rutile titanium dioxide (P4₂/mnm), (110)-oriented surface, 9.7 Å thin film by DFT-LDA -> calculated E_gap 1.41 eV; vs measured: bulk TiO2 (rutile, P42/mnm): band gap 3.02 eV (indirect)
cubic SrZrO3 (Pm-3m) by rigid-ion Morse (force field) -> average volume per atom 14.4 Å3/atom; vs measured: SrZrO3 (Pnma): volume 13.79 Å³/atom (diffraction)
cubic strontium titanate (Pm-3m), niobium-on-titanium substitution, 1/8 substitution by SevenNet-l3i5 (machine-learned potential) -> energy of substitution 1.60 eV
Hf₃Se₅Te (R3) by PBE+D3(BJ) -> minimum optical phonon frequency ω_min at the Γ point (imaginary modes negative) 56.79 1/cm
WMo₂ (I4/mmm) by PET-OMat-S (machine-learned potential) -> average volume per atom 15.9 Å3/atom
LiSrIn₃P₄ (P-43m) by GGA-PBEsol -> lattice constant a 6.149 Å, ρ_calc 4.021 g/cc, mean nearest-neighbor separation 2.561 Å, average distance d_avg from In to the 4 nearest atoms 2.607 Å
Sc4InAlGa2N8 (P2/m) by GGA-PBEsol -> ρ_calc 5.566 g/cc, mean nearest-neighbor separation 2.127 Å, lattice constant a 5.441 Å, b-axis length 3.088 Å, c lattice constant 10.30 Å, lattice angle β of the conventional cell 99.09 deg
InSbSTe₂ (R3m) by r2SCAN+rVV10 (remark: doubtful: the gap is so narrow that the bands may be crossed or inverted) -> calculated direct gap Eg,dir 0.451 eV
IrMn (P4/mmm) by GGA-PBE (remark: doubtful) -> max. atomic spin moment ms 1.167 Bohr magnetons
Li2NbBiO6 (R3), Hf substituting for Nb, 1 in 4 by GGA-PBEsol -> total magnetic moment per cell 0.994 Bohr magnetons, max. atomic spin moment ms 0.099 Bohr magnetons
LuScSi₂O₇ (C2), neutral vacant oxygen site (site 3 of 4), 33-site supercell, all Δμ = 0 relative to the elemental phases by r²SCAN -> E_f 5.88 eV
ordered MoTe₁.₅S₀.₅ (Cm), 2D slab, 2-layer-thick film by rVV10 (remark: doubtful) -> ionization potential (IP) 4.45 eV
ordered Sc₀.₅Al₀.₅N (C2/m), carbon-on-nitrogen substitution (next to 3 Al and 3 Sc), 1/24 substitution by GGA-PBEsol -> lattice constant a 10.06 Å, b-axis length 3.027 Å, c lattice constant 5.259 Å, average distance from the dopant site to its 6 nearest neighbors 2.148 Å, ΔV/V (per-atom volumes) 0.514 %
ordered Ga₁.₅Al₀.₅NP (P3m1), germanium-on-nitrogen substitution (next to 1 Al and 3 Ga), 1/8 substitution by GGA-PBEsol -> lattice constant a 3.542 Å, c lattice constant 11.88 Å, average distance from the dopant site to its 4 nearest neighbors 2.336 Å, ΔV/V (per-atom volumes) 4.312 %
ordered Sn₀.₃₇₅Si₀.₆₂₅ (P-43m) by GGA-PBE -> formation energy from the elements 0.15 eV per atom
CoNi₂ (P-3m1), (0001)-oriented surface, 6.0 Å thin film by DFT-LDA -> γ_surf 2.82 J/m²
SnGe₂N₄ (Imma) by r2SCAN+D3(BJ) (remark: doubtful: it includes the strain energy of another functional's geometry) -> formation energy from the elements -0.05 eV per atom
ordered Sn₀.₅Si₀.₅O₂ (I4₁/amd), (110)-oriented surface, 11.6 Å thin film by HSE06@PBE -> calculated E_gap 3.39 eV
ZrPtS2Se2 (P3m1), Y substituting for Zr, 1 in 4 by DFT-LDA -> DOS within ~0.4 eV of EF 0.202 states/eV per atom
ordered Cd₀.₇₅Zn₀.₂₅Se₀.₅Te₀.₅ (Cm), (010)-oriented surface, 8.9 Å thin film by PW91 -> E_vac − E_CBM 4.07 eV
In₃AlGa₂N₆ (P31m) by r2SCANh -> calculated E_gap 1.60 eV
InAl₂P₃ (Imm2), neutral vacant aluminum site, 30-site supercell, all Δμ = 0 relative to the elemental phases by revPBE (remark: doubtful: it includes the strain energy of another functional's geometry) -> E_f 4.88 eV
lanthanum yttrium oxide (P-3m1), (11-20)-oriented surface, 5.6 Å thin film by GGA-PBE -> E_vac − E_CBM 0.75 eV
Pd3Zn (P63/mmc) by GGA-PBE (remark: doubtful) -> DOS within ~0.4 eV of EF 0.814 states/eV per atom